DFT results

Within HSE, ZnRh3 in P63/mmc is found to have a calculated band gap E_g of 0.00 eV.
Rh2Al2Sn in P-3m1 (on the lattice of Rh2In2Sn) was studied in MS-PBEl, where its calculated band gap E_g equals 0.00 eV.
AlIn4As5 in Imm2 was studied in r²SCAN, where its calculated band gap E_g equals 0.48 eV.
Within QSGW, Ge2SSe3 in Cm ((001) biaxial strain, ε = -1.2%) is found to have a calculated band gap E_g of 3.04 eV.
Within r²SCAN, Li2RbCsSe2 in P4mm (lattice fixed to that of CsKLi2Se2) is found to have a calculated band gap E_g of 2.92 eV.
Pb6STe5 in C2/m was studied in r2SCAN50, where its calculated band gap E_g equals 2.65 eV.
Within HISS, SnPtGe in F-43m (on the lattice of SnCoGe) is found to have a calculated band gap E_g of 0.00 eV.
AuGeAs2 in C2/m was studied in HISS+SOC, where its calculated band gap E_g equals 0.00 eV.
Cu2BaGeS4 in P3121 (+1.6% biaxial strain parallel to (0001), zero out-of-plane strain) was studied in revPBE0, where its calculated band gap E_g equals 3.10 eV. In the lab, unstrained Cu2BaGeS4 (P3121) shows a band gap of 2.47 eV (powder).
Within HSE, ZnRhTi2 in Fm-3m (lattice fixed to that of Sc2RhZn) is found to have a calculated band gap E_g of 0.00 eV.
Cu2InScSe3S in P1 (on the lattice of Cu2InAlSe3S) was studied in r²SCAN, where its calculated band gap E_g equals 1.32 eV.
Tl2CsI3 in P-3m1 (lattice fixed to that of CsK2I3) was studied in PBEsol0, where its calculated band gap E_g equals 3.85 eV.
Ru7Ir in Cmm2 was studied in r²SCAN, where its calculated band gap E_g equals 0.00 eV.
SnZrICl5 in P1 was studied in HSE (remark: doubtful: this method may have relaxed the cell to another structure than the given one), where its calculated band gap E_g equals 3.32 eV.
Within HSE, GaS in Pnnm is found to have a calculated band gap E_g of 2.64 eV. In the lab, GaS (β) shows a band gap of 2.5 eV (indirect).
magnesium nitride in P-3m1 was studied in HSE, where its calculated band gap E_g equals 2.85 eV. Experiment gives Mg3N2 (Ia-3) a band gap of 2.8 eV.
BaCuInSn in R3m was studied in HSE, where its calculated band gap E_g equals 0.00 eV.
Within r2SCAN0, Ga2Al2As3P in Fmm2 is found to have a calculated band gap E_g of 2.82 eV.
Within HSE, AlInZrY in P4mm is found to have a calculated band gap E_g of 0.00 eV.
Within MS2, SnZrTe4 in I-4 is found to have a calculated band gap E_g of 0.49 eV.
Within TM, ZnSb2 in I4122 is found to have a calculated band gap E_g of 0.00 eV.
Within HSE03, Cd2SSe in I41/amd (external pressure of 2 GPa) is found to have a calculated band gap E_g of 0.48 eV.
Within HSE, Cs3FrBr4 in Cmmm ((010) biaxial strain, ε = -2.25%) is found to have a calculated band gap E_g of 5.38 eV.
Ba2Br5 in Ibam ((001) biaxial strain, ε = -1.5%) was studied in HSE, where its calculated band gap E_g equals 0.00 eV.
Ta2Sn in P63/mmc (on the lattice of Ta2Al) was studied in HSE, where its calculated band gap E_g equals 0.00 eV.
PtTiSi in F-43m was studied in M11, where its calculated band gap E_g equals 6.20 eV.
CsO3Cl in P21/m was studied in mBJ, where its calculated band gap E_g equals 7.72 eV.
Ag4Br3I in I-42m was studied in HSE, where its calculated band gap E_g equals 2.42 eV. Experimentally, AgBr0.75I0.25 (alloy, Fm-3m) has a band gap of 2.45 eV (4.2 K, analysis of the indirect optical absorption edge).
Within r²SCAN, Ga2BN2P in Imm2 (+2% axial strain in the [001] direction) is found to have a calculated band gap E_g of 1.50 eV.
Within HSE, CsCl in P63/mmc is found to have a calculated band gap E_g of 6.05 eV. As measured, CsCl (Pm-3m) has a band gap of 8.0 eV.
Within GGA-PBEsol, AlB2-type magnesium diboride is found to have a calculated band gap E_g of 0.00 eV. In the lab, it shows a band gap of 0 eV (a metal, no gap).
germanium diarsenide in Pa-3 was studied in HSE, where its calculated band gap E_g equals 0.00 eV. Experiment gives GeAs2 (orthorhombic GeAs2 type, Pbam) a band gap of 1.06 eV.